Computed values

1. Fe2CuSb in I-42m: PBE a-axis length 9.542 Å, lattice parameter c 5.313 Å
2. MnCoPd3Ni3 in No. 115, (001) in-plane biaxial strain of -3%: PBE strain perpendicular to the (001) plane 3.457 %
3. high quartz (silica), uniaxial strain ε = +3% along [1-100]: CHGNet 0.3.0 (machine-learned potential) mean atomic volume 14 Å3/atom [expt.: unstrained SiO2 (P6222): volume = 13.23 Å³/atom (diffraction)]
4. ordered AlP0.5As0.25Sb0.25 in No. 8: PBE Al-site bond length averaged over the 4 nearest neighbours 2.487 Å
5. PtNiGeSi in Pmn21, +1.5% shear strain between [100] and [010]: r²SCAN theoretical band-gap energy 0.0 eV
6. ordered Al0.5In0.5GaO3 in No. 164: r²SCAN (remark: without LO-TO splitting) top zone-centre optical mode 704 cm⁻¹
7. Pt2Pd2GeSi3 in Pm, -2.4% uniaxial strain along [100]: r²SCAN maximum first-shell Pt–neighbour separation r_max 3.020 Å, average Poisson strain 0.790 %
8. ordered Mg0.5Cd0.25Zn0.25O in No. 123, +2% equibiaxial strain in (110), other strain components zero: MACE-MPA-0 (machine-learned potential) E_strained − E_unstrained 8.903 meV/atom, average in-plane normal stress (+ tensile, − compressive) 6.187 GPa
9. Ag9InSn2 in No. 187, (11-20) in-plane biaxial strain of -1.2%: PET-OMat-S (machine-learned potential) E_strained − E_unstrained 1.147 meV/atom, average in-plane normal stress (+ tensile, − compressive) -0.709 GPa
10. NaTiNBr in R3m: PBEsol theoretical band-gap energy 0.0 eV
11. InAlB2N4 in P3m1: PBEsol bulk modulus B 216 GPa
12. Ga4P3N in No. 215: PBE bulk modulus B 89 GPa
13. gray tin (tin): MS2 (remark: without LO-TO splitting) top zone-centre optical mode 189 cm⁻¹ [expt.: Sn (diamond cubic (alpha-Sn), Fd-3m): highest zone-centre phonon = 198 cm⁻¹ (film, 300 K, Raman spectroscopy)]
14. K2MgNiF6 in No. 225, under 5 GPa: PET-OMat-S (machine-learned potential) mean atomic volume 13 Å3/atom
15. NiAu2O4 in No. 88: PBE mean atomic volume 12 Å3/atom
16. NiPtSe2 in No. 164: MACE-MPA-0 (machine-learned potential) heat of formation -0.2 eV per atom
17. ordered AlSe0.75S0.25 in No. 156, +3% equibiaxial strain in (0001), other strain components zero: PBE0@PBE theoretical lowest direct bandgap 3.114 eV
18. CuPd5P2As2 in Fmm2, +1.2% biaxial strain in the (010) plane: PBEsol a-axis length 7.775 Å, b lattice parameter 8.121 Å, lattice parameter c 11.13 Å, crystallographic density Dx 7.634 g cm⁻³, ⟨dNN⟩ 2.381 Å, minimum distance from Cu to its nearest neighbors 2.375 Å
19. ordered Ge0.5Sn0.5TaC in No. 156, (0001) in-plane biaxial strain of +0.5%: r²SCAN theoretical band-gap energy 0.0 eV
20. rock-salt HfC in Fm-3m, -0.5% biaxial strain in the (001) plane: PBE electronic density of states near the Fermi level (within about 0.2 eV) 0.137 states/eV per atom, E_strained − E_unstrained 1.111 meV/atom, average in-plane normal stress (+ tensile, − compressive) -2.917 GPa
21. GaAl2Sb3 in No. 9: PBEsol crystallographic density Dx 4.653 g cm⁻³, ⟨dNN⟩ 2.656 Å, a-axis length 7.532 Å, b lattice parameter 13.05 Å, lattice parameter c 7.532 Å, conventional-cell β 109.4 °
22. TiO2 in P3121, +0.5% uniaxial strain along [11-20]: r²SCAN a-axis length 5.711 Å, lattice parameter c 6.258 Å, crystallographic density Dx 2.243 g cm⁻³, ⟨dNN⟩ 1.809 Å, minimum distance from Ti to its nearest neighbors 1.808 Å, maximum first-shell Ti–neighbour separation r_max 1.810 Å [expt.: unstrained TiO2 (phase not stated): density = 4.26 g/cm³]
23. CoPt2Ni in No. 65: PET-OMat-S (machine-learned potential) G_Hill 93.64 GPa, isotropic Young's modulus in the Voigt–Reuss–Hill (VRH) scheme 239.7 GPa, ν_VRH 0.280, polycrystalline longitudinal sound velocity 4.409 km/s, shear sound speed (polycrystalline) 2.437 km/s, Debye temperature derived from elastic moduli 340.6 K
24. ordered Si0.5Ge0.5 in No. 15, under 1 GPa: GFN1-xTB (tight binding) (remark: doubtful: the gap is so narrow that the bands may be inverted) electron band mass 0.31 m0